Q: What does GGA-PBEsol give for NpCo2 in Fd-3m (+2.25% isotropic strain within the (001) plane)?
A: The density is 14.83 g/cm³, the mean distance to the nearest neighbour is 2.518 Å, the shortest distance from Np to its first shell of neighbours is 2.764 Å, the longest distance from Np to its first shell of neighbours is 2.957 Å and the strain normal to the (001) plane is -1.865 %.

Q: What does optB88-vdW give for La4AsPTe2 in Pmm2?
A: The density of states within about 0.2 eV of the Fermi level is 0.328 states/eV per atom.

Task: estimate the GGA-PBEsol result for NbS in Fm-3m.
Answer: formation energy -0.6 eV/atom

Q: What does PET-OMat-S (machine-learned potential) give for SrPd3Li2 in P6/mmm (remark: without LO-TO splitting)?
A: The highest zone-center phonon frequency is 440 cm-1.

Q: What does PET-OMat-S (machine-learned potential) give for ReRh5Ni2 in I4/mmm?
A: The lowest optical phonon at the zone centre (negative if imaginary) is 109.0 cm⁻¹.

Q: What does PET-MAD-S 1.6+D3(BJ) (machine-learned potential) give for CO2-III in Cmce (+1.5% biaxial strain in the (010) plane)?
A: The lowest optical phonon at the zone centre (negative if imaginary) is 52.20 cm⁻¹.

Task: estimate the MACE-MPA-0 (machine-learned potential) result for TaNbC2 in P-3m1 (P = 4 GPa).
Answer: volume 13 Å³/atom

Task: estimate the TPSSh result for BTe3O3F15 in P63/m.
Answer: calculated band gap 5.8 eV

Q: What does HSE give for alpha-Mg2V2O7 ([010] axis strained uniaxially by -2%)?
A: The longest distance from Mg to its first shell of neighbours is 2.192 Å and the mean transverse strain is 0.611 %.

Task: estimate the r²SCAN result for Sn3CuAu2 in R-3c.
Answer: volume 22 Å³/atom

Q: What does HSE give for Cs2AgCoCl6 in P-3m1 (lattice fixed to that of Rb2AgCoCl6)?
A: The calculated smallest direct gap is 2.439 eV.

Task: estimate the r²SCAN result for NaCl-type SrS.
Answer: mean electron effective mass 0.42 m_e

Task: estimate the PET-OMat-S+D3(BJ) (machine-learned potential) result for Cu2In2SSe3 in P1.
Answer: formation energy -0.4 eV/atom

Q: What does r²SCAN+D3(BJ) give for AgNCO in P21/m (P = 3 GPa)?
A: The lattice constant a is 3.156 Å, the lattice constant b is 5.935 Å, the lattice constant c is 5.513 Å, the density is 4.837 g/cm³, the mean distance to the nearest neighbour is 1.426 Å and the shortest distance from C to its first shell of neighbours is 1.196 Å.
When AgNCO (P21/m) is measured, a = 5.474, b = 6.378, c = 3.417 Å (neutron powder diffraction, on the paper's own axes). When AgNCO (P21/m) at ambient pressure is measured, the density is 4 g/cm³ (293 K).

Q: What does PBEsol+DMFT give for YRu2Zn3 in P6/mmm?
A: The largest lasting moment of a d shell in the paramagnet is 0.173 μB, the largest instantaneous moment of a d shell is 1.442 μB and the mass enhancement of the quasiparticles is 1.173.

Q: What does GGA-PBEsol give for Ir7Sn in Fm-3m (lattice fixed to that of Pt7Sn)?
A: The Poisson's ratio (Hill average) is 0.254, the longitudinal speed of sound in a polycrystal is 4.743 km/s, the transverse speed of sound in a polycrystal is 2.723 km/s and the elastic Debye temperature is 360.8 K.

Q: What does HSE12 give for LaFe2Zn2C in P4/mmm?
A: The density of states within about 0.2 eV of the Fermi level is 0.322 states/eV per atom, the spin polarisation near the Fermi level is 15.88 % and the largest spin moment on one atom is 3.025 μB.

Q: What does r²SCAN give for MgCd2Zn4Te7 in R3m (at 4 GPa)?
A: The volume is 29 Å³/atom.

Q: What does AM05 give for BePb3S4 in I-42m?
A: The volume is 28 Å³/atom.

Q: What does GGA-PBEsol give for FeCuO3 in R-3?
A: The largest spin moment on one atom is 1.742 μB.

Task: estimate the r²SCAN result for Ag2GeSTe2 in Cmc21.
Answer: volume 28 Å³/atom

Q: What does GGA-PBEsol give for Mn4Fe3Al in Immm (remark: doubtful)?
A: The volume is 11 Å³/atom.

Q: What does HSE give for Rh7Li in Fm-3m?
A: The bulk modulus is 251 GPa.

Q: What does GGA-PBEsol give for Hf3Ni3Ge2Si in P-62m?
A: The density of states within about 0.2 eV of the Fermi level is 0.502 states/eV per atom.